At the r2SCAN+D3(BJ)-ATM level, ordered ZnGe0.5Si0.5P2 (space group I-4, #82) shows an average volume per atom of 19 Å³ per atom.
According to DFT-HSE06, ordered Mg0.75Zn0.25Se (space group Amm2, #38) has an average volume per atom of 26 Å³ per atom.
According to DFT-HSE06, CuHg2AlS4 (space group I-42m, #121) has an average volume per atom of 22 Å³ per atom.
According to DFT (LDA), TiNiIn (space group P63/mmc) has an average volume per atom of 15 Å³ per atom.
According to DFT-HSE06, ordered W0.5Mo0.5Ge2 (space group C2/m, #12) has an average volume per atom of 15 Å³ per atom.
According to DFT-PBEsol, nickel monotelluride (space group R3m, #160) has an average volume per atom of 18 Å³ per atom. Experimentally, NiTe (P63/mmc) has a volume of 18.15 Å³/atom (diffraction).
At the MACE-MPA-0 (machine-learned potential) level, SrSnP (space group P21/m, #11) shows an average volume per atom of 28 Å³ per atom.
At the DFT (LDA) level, Ba2CaWO6 (space group I4/m) shows an average volume per atom of 14 Å³ per atom. Experiment gives it a volume of 14.76 Å³/atom (diffraction).
According to DFT-PBEsol, LaRhGa3 (space group Fmm2, #42) has an average volume per atom of 19 Å³ per atom.
According to MACE-MPA-0 (machine-learned potential), CdTiTeO6 (space group P312, #149) has an average volume per atom of 13 Å³ per atom.
At the DFT-PBEsol level, Ba2SrRuSe6 (space group R-3) shows an average volume per atom of 28 Å³ per atom.
According to r2SCAN+D3(BJ), ordered CuSn0.5Si0.5P2 (space group I-4, #82) has an average volume per atom of 19 Å³ per atom.